Calculated properties

PET-OMat-S (machine-learned potential) run on Al2GaP2As in Cm (remark: without LO-TO splitting) finished: highest zone-center phonon = 429 cm-1
LDA run on zinc-blende ZnTe, (001)-plane biaxial strain: +1%, cell clamped out of plane finished: electron effective mass = 0.08 m_e [observed: unstrained ZnTe (F-43m): electron mass = 0.13 m_e]
SCAN run on 3C-SiC in F-43m finished: volume = 10.3 Å³/atom [observed: volume = 10.35 Å³/atom (diffraction)]
LDA run on SnAuNa2 in F-43m finished: density of states within about 0.2 eV of the Fermi level = 0.335 states/eV per atom, mean Fermi velocity = 7.789 10⁵ m/s
HSE06@PBE run on ordered In0.5Ga0.5N in P3m1, ε_biax = -1.2% in the (0001) plane finished: computed band gap = 1.37 eV [observed: In0.5Ga0.5N (alloy, wurtzite, P63mc): band gap = 1.75 eV (film, 295 K, optical absorption)]
PBEsol run on K4Li4Te3S in I4mm finished: volume = 27.3 Å³/atom
r2SCAN run on MoTiN in I41md finished: elastic constant C33 = 272.9 GPa, elastic constant C44 = 102.2 GPa, Drude plasma energy (mean over directions) = 3.247 eV, Drude plasma energy (in the basal plane) = 3.532 eV, Drude plasma energy (along c) = 2.584 eV, resistivity times mean free path, ρλ (mean over directions) = 13.41 10⁻¹⁶ Ω m²
r2SCAN run on dolomite MgCaC2O6, pressure: 4 GPa finished: computed band gap = 5.81 eV
PET-OMat-S (machine-learned potential) run on Bi2SrO6 in P-31m finished: lowest optical phonon at the zone centre (negative if imaginary) = 81.93 cm⁻¹, mean lattice thermal conductivity at 300 K = 4.593 W/(m K), lattice thermal conductivity across the c axis at 300 K = 5.437 W/(m K), lattice thermal conductivity along the c axis at 300 K = 2.905 W/(m K), mean lattice thermal conductivity at 300 K with a single isotope of each element = 4.600 W/(m K)
GFN1-xTB (tight binding) run on β-tin Si finished: bulk modulus = 119 GPa [observed: Si (cubic): bulk modulus = 97.8 GPa (single crystal, 293 K, from single-crystal elastic constants)]
PBE run on ZrTi3N4 in Cmmm finished: volume = 10.3 Å³/atom
PBEsol run on wurtzite BP in P63mc finished: lattice constant a = 3.180 Å, lattice constant c = 5.275 Å, density = 3.005 g/cm³, mean distance to the nearest neighbour = 1.952 Å, shortest distance from B to its first shell of neighbours = 1.952 Å, longest distance from B to its first shell of neighbours = 1.973 Å [observed: BP (F-43m): density = 2.9 g/cm³]
HSE06@PBE run on Be2CaP2 in P-3m1, at the lattice parameters of CaBe2As2 finished: computed band gap = 1.60 eV
LDA run on rutile-type IrO2, (001)-plane biaxial strain: +2.4%, cell clamped out of plane finished: density of states within about 0.2 eV of the Fermi level = 0.515 states/eV per atom
GW (G0W0@PBE) run on ScLaO3 in P-6m2, pressure: 6 GPa finished: computed smallest direct gap = 3.428 eV [observed: ScLaO3 (Pnma) at ambient pressure: band gap = 6.0 eV (onset of optical conductivity)]
PET-MAD-S 1.6 (machine-learned potential) run on Mg2GeO4 in Fd-3m finished: mean lattice thermal conductivity at 300 K = 32.30 W/(m K), mean lattice thermal conductivity at 300 K with a single isotope of each element = 33.78 W/(m K)
PBEsol run on fcc K finished: density = 0.912 g/cm³, mean distance to the nearest neighbour = 4.651 Å, lattice constant a = 6.578 Å, shortest distance from K to another atom = 4.651 Å [observed: K (Im-3m): density = 0.862 g/cm³ (293 K)]
r2SCAN run on TiS2 in I41/amd finished: volume = 20.1 Å³/atom [observed: TiS2 (C2/m): volume = 39.12 Å³/atom (diffraction)]
PBEsol run on zinc-blende AlP, pressure: 1 GPa finished: mean lattice thermal conductivity at 300 K = 87.64 W/(m K), mean lattice thermal conductivity at 300 K with a single isotope of each element = 87.64 W/(m K) [observed: AlP (cubic, F-43m) at ambient pressure: thermal conductivity = 92 W/(m K)]
PET-OMAD-S (machine-learned potential) run on Hf4CN3 in Pm-3m finished: shear modulus (Hill average) = 170.1 GPa, Young's modulus (Hill average) = 419.0 GPa, elastic constant C11 = 571.9 GPa, elastic constant C12 = 104.3 GPa, elastic constant C44 = 137.2 GPa, Poisson's ratio (Hill average) = 0.232
PBEsol run on rock-salt SrS in Fm-3m, +0.75% biaxial strain in the (001) plane finished: hole mass (harmonic mean over directions) = 0.506 m_e, shear modulus (Hill average) = 33.76 GPa, Young's modulus (Hill average) = 82.79 GPa, energy relative to the unstrained cell = 1.173 meV/atom, mean in-plane stress, positive in tension = 0.967 GPa
PBEsol run on Ca3SiN in Pm-3m finished: density of states within about 0.2 eV of the Fermi level = 0.757 states/eV per atom, Drude plasma energy (mean over directions) = 2.852 eV, resistivity times mean free path, ρλ (mean over directions) = 18.52 10⁻¹⁶ Ω m²
PET-OMat-S (machine-learned potential) run on GaY2ScN4 in R-3m finished: elastic constant C44 = 66.05 GPa, Poisson's ratio (Hill average) = 0.335, longitudinal speed of sound in a polycrystal = 6.632 km/s, transverse speed of sound in a polycrystal = 3.303 km/s, elastic Debye temperature = 473.4 K
PET-MAD-S 1.6 (machine-learned potential) run on CuLaSi in P63/mmc finished: formation energy = -0.69 eV/atom
GW (G0W0@PBE) run on rock-salt NaBr in Fm-3m finished: computed band gap = 6.76 eV [observed: band gap = 7.5 eV (rock-salt, approximate)]
GW (G0W0@PBE) run on halite (NaCl), pressure: 2 GPa finished: computed band gap = 8.33 eV [observed: NaCl (Fm-3m) at ambient pressure: band gap = 8.75 eV (at an uncertain temperature)]
PBEsol on HSE06 bands + spin-orbit coupling run on wurtzite ZnS in P63mc, -3% biaxial strain in the (11-20) plane finished: electron mobility at 300 K (mean over directions) = 464.3 cm²/(V s), electron mobility at 300 K (in the strained plane, on average) = 446.4 cm²/(V s), electron mobility at 300 K (normal to the strained plane) = 500.0 cm²/(V s), hole mobility at 300 K (mean over directions) = 58.83 cm²/(V s), hole mobility at 300 K (in the strained plane, on average) = 67.50 cm²/(V s), hole mobility at 300 K (normal to the strained plane) = 41.50 cm²/(V s) [observed: unstrained ZnS (phase not stated): electron mobility = 0.014 m²/(V s) (300 K, highest observed), hole mobility = 10 cm²/(V s) (300 K, high purity)]
PBEsol run on TaSiC2 in P3m1 finished: lowest optical phonon at the zone centre (negative if imaginary) = 139.2 cm⁻¹, resistivity from phonons at 300 K (in the basal plane) = 70.96 μΩ cm, resistivity from phonons at 300 K (along c) = 60.32 μΩ cm, electron-phonon coupling constant λ = 0.930, electrons' mean free path at 300 K = 2.374 nm
revPBE+D3(BJ) run on zinc-blende AlAs, uniaxial strain ε = -1.5% along [110] finished: computed band gap = 1.47 eV [observed: unstrained AlAs (zinc blende, F-43m): band gap = 2.2 eV (300 K)]
PBEsol run on Ti3NbN4 in P4/mmm (remark: without LO-TO splitting) finished: highest zone-center phonon = 605 cm-1
PBE run on LiBa3 in Fm-3m finished: density of states within about 0.4 eV of the Fermi level = 1.547 states/eV per atom
r2SCAN run on tetragonal LaC2 in I4/mmm, (001)-plane biaxial strain: +2%, cell clamped out of plane finished: density of states within about 0.2 eV of the Fermi level = 0.326 states/eV per atom, mean Fermi velocity = 7.542 10⁵ m/s, Drude plasma energy (mean over directions) = 5.737 eV, Drude plasma energy (in the basal plane) = 5.164 eV, Drude plasma energy (along c) = 6.738 eV, resistivity times mean free path, ρλ (mean over directions) = 12.82 10⁻¹⁶ Ω m²